## rocksalt NbC
vdW-DF2 results
volume: 11.9 Å³ per atom
lab value: volume = 11.16 Å³/atom (diffraction)

## NaCl-type ThN
rVV10 results
volume: 17.8 Å³ per atom
lab value: volume = 17.07 Å³/atom (diffraction)

## pyrite CoS$_{2}$
vdW-DF3-opt2 results
volume: 13.6 Å³ per atom
lab value: volume = 14.16 Å³/atom (295 K, diffraction)

## Na2O (Fm-3m)
HSE06+D3 results
volume: 12.9 Å³ per atom
lab value: volume = 14.25 Å³/atom (diffraction)

## L12 LaPd$_{3}$
r2SCAN+D4 results
volume: 18.4 Å³ per atom
lab value: volume = 18.89 Å³/atom (diffraction)

## pyrite-type OsS2 (Pa-3)
r2SCANh results
volume: 14.8 Å³ per atom
lab value: volume = 14.79 Å³/atom (diffraction)

## berthierite (FeSb$_{2}$S$_{4}$)
revPBE results
remark: it relaxed far from the starting structure
volume: 24.7 Å³ per atom
lab value: volume = 21.77 Å³/atom (diffraction)

## B2 ErAu
BLYP results
volume: 23.8 Å³ per atom
lab value: volume = 22.08 Å³/atom (diffraction)

## CsCl-type TiOs
RPBE results
volume: 15.1 Å³ per atom
lab value: volume = 14.61 Å³/atom (diffraction)

## sphalerite ZnTe
r²SCAN results
volume: 28.6 Å³ per atom
lab value: volume = 28.22 Å³/atom (diffraction)

## D019 Sc$_{3}$In
PBE0 results
volume: 23.1 Å³ per atom
lab value: volume = 23.13 Å³/atom (diffraction)

## Ag$_{8}$SnSe$_{6}$ (Pmn2$_{1}$)
BLYP results
remark: it relaxed far from the starting structure
volume: 27.0 Å³ per atom
lab value: volume = 22.80 Å³/atom (diffraction)

## Mn$_{3}$Ta$_{2}$O$_{8}$ (I4$_{1}$/a)
PBE0 results
volume: 12.0 Å³ per atom
lab value: volume = 11.81 Å³/atom (100 K, diffraction)

## NdFeO$_{3}$ (Pnma)
RPBE results
volume: 12.5 Å³ per atom
lab value: volume = 11.82 Å³/atom (293 K, diffraction)

## L12 ZrRh$_{3}$
PBE0 results
volume: 15.0 Å³ per atom
lab value: volume = 14.68 Å³/atom (diffraction)

## Fe2B2O5 (P-1)
vdW-DF2 results
volume: 10.9 Å³ per atom